Computed values

crystal; space group; case; theory; remark; result; expt.
AlCuTi2; Amm2, #38; -; DFT-HSE06; -; volume 15.5 Å³ per atom; -
strontium gallium tantalate; I4/m, #87; -; DFT-r2SCAN; -; volume 12.3 Å³ per atom; volume 12.27 Å³/atom (298 K, diffraction)
moissanite-6H (silicon carbide); -; under biaxial strain of +2.4% in the (0001) plane; GFN1-xTB (tight binding); -; "energy relative to the unstrained cell 19.08 meV/atom; mean in-plane stress, positive in tension 10.84 GPa"; -
Ga4CO4; I-4; -; SCAN+rVV10; -; volume 12.9 Å³ per atom; -
CoFeMoSi; F-43m, #216; -; BEEF-vdW; -; elastic Debye temperature 444.1 K; -
W3Mo2C5; P-6m2; -; SevenNet-0 (machine-learned potential); without LO-TO splitting; top optical phonon 750 cm⁻¹; -
GaAg3Eu; I4mm, #107; -; PET-OMat-S (machine-learned potential); doubtful: it relaxed to a cell whose proportions differ from the given one's by over 8%; bulk modulus 55 GPa; -
Ca4NAsTe; Cmcm, #63; -; SOGGA11; -; hole mass (harmonic mean over directions) 0.329 m_e; -
Mg3Hf3NiPd5; Cmm2; at 16 GPa; PET-MAD-S 1.6 (machine-learned potential); -; volume 15.1 Å³ per atom; -
AuTi4AsC2; P-6m2, #187; -; DFT-r2SCAN; -; density of states within about 0.2 eV of the Fermi level 0.673 states/eV per atom; -
ScBiSbInO6; R3; -; HSEsol; -; calculated band gap 3.82 eV; -
AuV; P4/nmm, #129; same cell size and shape as TiAu; LAK; -; "density of states within about 0.2 eV of the Fermi level 0.794 states/eV per atom; spin polarisation near the Fermi level 19.43 %; largest spin moment on one atom 1.127 μB"; -
CuCa; Cmcm, #63; same cell size and shape as SrCu; DFT-HSE06; without LO-TO splitting; top optical phonon 149 cm⁻¹; -
As4S3O; P1; +1.5% biaxial strain in the (001) plane; r2SCAN+D3(BJ); -; "longest distance from S to its first shell of neighbours 2.337 Å; strain normal to the (001) plane -0.958 %"; -
Nb3VC2N2; P3m1, #156; -; DFT-PBEsol; -; "elastic constant C33 792.8 GPa; elastic constant C44 128.7 GPa; Poisson's ratio (Hill average) 0.266; longitudinal speed of sound in a polycrystal 8.399 km/s; transverse speed of sound in a polycrystal 4.742 km/s; elastic Debye temperature 718.7 K"; -
CrB-type nickel monoboride; -; -1.5% uniaxial strain parallel to [010]; DFT-HSE06; without LO-TO splitting; top optical phonon 805 cm⁻¹; -